Simulation summary

## Co1 Fe5 Mn2 (R3m, #160), Ni_Fe (site 5 of 5), 5% Ni
r2SCAN meta-GGA results
spin polarization near the Fermi level: -55.82 %
largest local magnetic moment (spin contribution): 3.527 μ_B

## rocksalt ZrC, Li_Zr, 1 in 16
DFT (PBEsol) results
ΔE_sub: 6.14 eV

## Ge1 Rh1 Sc2 Si1 (C2/m, #12)
DFT (PBEsol) results
density of electronic states g(E) within roughly 0.2 eV on either side of the Fermi level: 0.554 states/eV per atom
G_VRH: 72.87 GPa
Young's modulus E in the Hill approximation: 183.3 GPa
ν_VRH: 0.258
longitudinal sound speed in the polycrystalline material: 6.237 km/s
shear sound speed (polycrystalline): 3.564 km/s

## (10-10)-oriented Au1 Ba1 Pd2 surface (R-3m, #166), 6.7 Å film
HSE06 hybrid DFT results
remark: doubtful: it includes the strain energy of another functional's geometry
surface energy per unit area: 0.89 J m-2

## P4 V1 (C2/c, #15)
MS1 results
remark: doubtful: it includes the strain energy of another functional's geometry
ΔEf: -0.34 eV/atom

## Cl1 Eu1 O3 Ti1 (C2/m, #12)
PBEsol+SOC results
magnetization M: 0.99 Bohr magnetons per atom

## Mn2CoGe (F-43m), Al substituting for Ge, 1 in 8
SevenNet-l3i5 (machine-learned potential) results
ΔE_sub: -0.35 eV

## BeZnTe2 (I-42d), (110) surface, 8.3 Å film
DFT (PBEsol) results
E_vac − E_CBM: 3.38 eV

## Hf2FeIr2CoGa2 (P-4m2)
HSE06 hybrid DFT results
density of electronic states g(E) within roughly 0.4 eV on either side of the Fermi level: 0.119 states/eV per atom
spin polarization near the Fermi level: 85.80 %
largest local magnetic moment (spin contribution): 1.594 μ_B

## (0001)-oriented Ir1 O6 Ru2 surface (P-3m1, #164), 8.2 Å film
HSE06 hybrid DFT results
remark: doubtful: it includes the strain energy of another functional's geometry
surface energy per unit area: 1.38 J m-2

## Co4 Ge4 V3 W1 (Pm, #6)
HSE06 hybrid DFT results
ΔEf: -0.07 eV/atom

## Sr2Rh3Sn (R-3m), Bi substituting for Sn, 1 in 4
rev-vdW-DF2 results
density of electronic states g(E) within roughly 0.4 eV on either side of the Fermi level: 0.749 states/eV per atom

## Al1 B2 N2 P1 (P3m1, #156)
DFT-LDA results
remark: doubtful: it includes the strain energy of another functional's geometry
ΔEf: -0.72 eV/atom

## HgBiAs (P3m1)
PET-OMat-S (machine-learned potential) results
remark: doubtful: it relaxed to a cell whose proportions differ from the given one's by over 8%
G_VRH: 9.64 GPa
Young's modulus E in the Hill approximation: 25.81 GPa
elastic stiffness c11: 49.89 GPa
elastic stiffness c12: 18.87 GPa
elastic stiffness c13: 18.95 GPa
elastic stiffness c33: 32.19 GPa

## SrPtGa3 (I4mm), Au substituting for Pt, 1 in 5
rev-vdW-DF2 results
density of electronic states g(E) within roughly 0.4 eV on either side of the Fermi level: 0.419 states/eV per atom

## (100)-oriented Ag3 Ba1 Sb2 surface (C2/m, #12), 7.9 Å film
HISS results
remark: doubtful: it includes the strain energy of another functional's geometry
surface energy per unit area: 0.68 J m-2

## VMoP2 (P-3m1)
DFT (PBEsol) results
remark: without LO-TO splitting
highest Γ-point phonon frequency: 448 1/cm

## CsRbPb2Bi2 (Imm2)
PET-OMAD-S (machine-learned potential) results
G_VRH: 7.38 GPa
Young's modulus E in the Hill approximation: 17.45 GPa
ν_VRH: 0.182
longitudinal sound speed in the polycrystalline material: 1.588 km/s
shear sound speed (polycrystalline): 0.990 km/s
elastic-constant Debye temperature TD: 96.10 K

## ordered MoReS2.5Te1.5 (Pm, #6), v_Re^0 (4-fold site), 48-atom cell
r2SCAN meta-GGA results
density of electronic states g(E) within roughly 0.4 eV on either side of the Fermi level: 0.337 states/eV per atom

## I2 Na4 O1 (I4/mmm, #139), Se_I, 1 in 10
AM05 results
total spin moment ms of the cell: 1 μ_B
largest local magnetic moment (spin contribution): 0.259 μ_B

## Ag1 Al4 Cu4 Rh1 (P4/m, #83)
DFT (PBEsol) results
crystal density: 7.255 g/cm3
average nearest-neighbor distance: 2.546 Å
a: 6.601 Å
lattice parameter c: 3.009 Å
mean separation ⟨d⟩ between rhodium and its 12 closest neighbors: 2.682 Å
mean separation ⟨d⟩ between silver and its 12 closest neighbors: 2.764 Å

## low-pressure Mg3BN3
r2SCAN meta-GGA results
a: 3.528 Å
lattice parameter c: 16.01 Å
observed: a = 3.545, c = 16.035 Å (diffraction)

## Sc2Zr3C4 (C2/m), Hf substituting for Zr (6-fold site), 1 in 9
HSE06 hybrid DFT results
density of electronic states g(E) within roughly 0.4 eV on either side of the Fermi level: 0.280 states/eV per atom

## Se3 Y4 Zn1 (I4/mmm, #139), v_Se^0 (site 1 of 2), 32-atom cell
DFT (PBEsol) results
density of electronic states g(E) within roughly 0.4 eV on either side of the Fermi level: 0.541 states/eV per atom